Rh-site Pd (Pd_Rh) (next to 4 Mg, 6 Rh and 4 Ti) in MgTi2Rh3 intermetallic (space group P4/mmm, No. 123) (1/12 substitution) was studied in LDA, where its density of states within about 0.4 eV of the Fermi level equals 0.856 states/eV per atom.
N-site As (As_N) (site 3 of 3) in hafnium zirconium nitride Hf3ZrN3 (space group R3m, No. 160) (1/12 substitution) was studied in BEEF-vdW, where its density of states within about 0.4 eV of the Fermi level equals 0.438 states/eV per atom.
YMn4Si2 (space group Cmmm) was studied in HSE06, where its density of states within about 0.4 eV of the Fermi level equals 0.438 states/eV per atom.
The neutral C vacancy (V_C) (site 1 of 9) in Ge5Si2C9 (space group Pm, No. 6) (32-atom host supercell) was studied in LDA, where its density of states within about 0.4 eV of the Fermi level equals 0.169 states/eV per atom.
Within GFN1-xTB (tight binding), the titanium tungsten molybdenum sulfide Ti2WMoS8 (space group Pmm2, No. 25) (remark: doubtful: it relaxed to a cell whose proportions differ from the given one's by over 8%) is found to have a density of states within about 0.4 eV of the Fermi level of 0.647 states/eV per atom.
Nb substituting for W in WAl5 (space group P6322) (1 in 6) was studied in TPSS, where its density of states within about 0.4 eV of the Fermi level equals 0.188 states/eV per atom.
Ir-site Pb (Pb_Ir) in iridium oxide IrO2 (space group P4_2/mnm, No. 136) (1/8 substitution) was studied in HSE06, where its density of states within about 0.4 eV of the Fermi level equals 0.356 states/eV per atom.
Within HISS, Ta5CN4 (space group P-6m2, No. 187) is found to have a density of states within about 0.4 eV of the Fermi level of 0.200 states/eV per atom, a shear modulus (Hill average) of 277.0 GPa, a Young's modulus (Hill average) of 666.9 GPa, an elastic constant C11 of 737.8 GPa, an elastic constant C12 of 207.7 GPa and an elastic constant C13 of 134.7 GPa.
Within HSE06, In-site Bi (Bi_In) in Pd3In intermetallic (space group Pm-3m, No. 221) (1/8 substitution) is found to have a density of states within about 0.4 eV of the Fermi level of 0.491 states/eV per atom.
A neutral Li interstitial in Si7C5 (space group Pm) (24-atom cell) was studied in PBEsol, where its density of states within about 0.4 eV of the Fermi level equals 0.152 states/eV per atom.
Cu4O3 (space group I41/amd) was studied in BEEF-vdW, where its density of states within about 0.4 eV of the Fermi level equals 0.414 states/eV per atom, its spin polarisation near the Fermi level equals 8.91 % and its largest spin moment on one atom equals 0.306 μB. Measurements on it find an ordered moment of 0.46 μB (for Cu, on Cu²⁺, the only magnetic site, by neutron diffraction, on a natural single crystal).
Ge-site In (In_Ge) (5-fold site) in lanthanum cobalt germanide LaCoGe3 (space group I4mm, No. 107) (1/15 substitution) was studied in r2SCAN, where its density of states within about 0.4 eV of the Fermi level equals 0.380 states/eV per atom.
Within r2SCAN+SOC, the vanadium gold carbide V4AuC3 (space group P6_3/mmc, No. 194) is found to have a density of states within about 0.4 eV of the Fermi level of 0.564 states/eV per atom.
Within r2SCAN+D3(BJ)-ATM, the neutral Nb vacancy (V_Nb) (site 5 of 5) in Nb12MoAl3 intermetallic (space group Pmmm, No. 47) (32-atom host supercell) is found to have a density of states within about 0.4 eV of the Fermi level of 0.914 states/eV per atom.
Within LAK, CuMgPI (space group Pmm2, No. 25) is found to have a density of states within about 0.4 eV of the Fermi level of 0.461 states/eV per atom.
Ni substituting for Co (site 1 of 7) in Co7Ag5Cu2 (space group P3m1) (3.57% Ni) was studied in TASK, where its density of states within about 0.4 eV of the Fermi level equals 0.576 states/eV per atom, its spin polarisation near the Fermi level equals -60.71 %, its net spin moment of the cell equals 51.66 μB and its largest spin moment on one atom equals 2.027 μB.
Within OFR2, the neutral Mo vacancy (V_Mo) in Ta4MoCr intermetallic (space group P4/mmm, No. 123) (24-atom host supercell) is found to have a density of states within about 0.4 eV of the Fermi level of 0.976 states/eV per atom.
Within HSE12, Ti-site Co (Co_Ti) in B11 AuTi (space group P4/nmm, No. 129) (1/16 substitution) (remark: doubtful: the cells may be in different spin or electronic states, so their differences needn't come from the stated change) is found to have a density of states within about 0.4 eV of the Fermi level of 0.363 states/eV per atom.
W-site Cd (Cd_W) in hP12-WB2 (space group P6_3/mmc, No. 194) (1/16 substitution) was studied in r2SCAN, where its density of states within about 0.4 eV of the Fermi level equals 0.253 states/eV per atom.
Within WC, Zr3In intermetallic (space group P6_3/mmc, No. 194) (remark: doubtful: the average over energy may be far from the value at the Fermi level itself, and can even change the other way) is found to have a density of states within about 0.4 eV of the Fermi level of 0.972 states/eV per atom.
The neutral Nb vacancy (V_Nb) (next to 2 Cu, 10 Nb and 2 Ni) in Nb6NiCu intermetallic (space group I4/mmm, No. 139) (32-atom host supercell) was studied in HSE06, where its density of states within about 0.4 eV of the Fermi level equals 0.726 states/eV per atom.
Within r2SCAN, a neutral Nb vacancy in Mg4NbPd5 (space group P4/mmm) (40-atom cell) is found to have a density of states within about 0.4 eV of the Fermi level of 0.386 states/eV per atom.
Within r2SCAN, Ti2C (space group I41/amd) is found to have a density of states within about 0.4 eV of the Fermi level of 0.499 states/eV per atom.
marcasite-type RuN2 was studied in HSE12s, where its density of states within about 0.4 eV of the Fermi level equals 0.220 states/eV per atom.
Within HSE06, a neutral Bi-on-Au antisite defect (Bi_Au) (site 2 of 2) in Au4In10Bi intermetallic (space group P-1, No. 2) (30-atom host supercell) is found to have a density of states within about 0.4 eV of the Fermi level of 0.329 states/eV per atom.
Ca-site Sr (Sr_Ca) in CaRuPd2Ga4 intermetallic (space group R-3m, No. 166) (1/4 substitution) was studied in TM, where its density of states within about 0.4 eV of the Fermi level equals 0.409 states/eV per atom.
Within WC+SOC, Pt-site Cu (Cu_Pt) (site 1 of 4) in RuRh4Pt7 intermetallic (space group P-3m1, No. 164) (dopant: Cu, 14.3%) is found to have a density of states within about 0.4 eV of the Fermi level of 1.404 states/eV per atom.
Within HSE06, Ir-site Pt (Pt_Ir) (4-fold site) in magnesium iridium copper boride Mg2Ir5CuB2 (space group P4/mbm, No. 127) (1/20 substitution) (remark: doubtful) is found to have a density of states within about 0.4 eV of the Fermi level of 0.256 states/eV per atom.
A neutral C interstitial (C_i) in CaPtSn intermetallic (space group P31m, No. 157) (27-atom host supercell) was studied in PBEsol, where its density of states within about 0.4 eV of the Fermi level equals 0.472 states/eV per atom.
Within LDA, a neutral Zr-on-Hf antisite defect (Zr_Hf) (next to 4 S) in ZrHf3S7Te (space group Pm, No. 6) (24-atom host supercell) is found to have a density of states within about 0.4 eV of the Fermi level of 0.145 states/eV per atom.
SnCoFeCuGe (space group Pmma, No. 51) was studied in HSE06, where its density of states within about 0.4 eV of the Fermi level equals 0.227 states/eV per atom, its spin polarisation near the Fermi level equals 31.96 % and its largest spin moment on one atom equals 2.792 μB.
Within HSE06, Zn substituting for Mg in Mg2Sc6CO (space group Fm-3m) (1 in 6) is found to have a density of states within about 0.4 eV of the Fermi level of 0.515 states/eV per atom.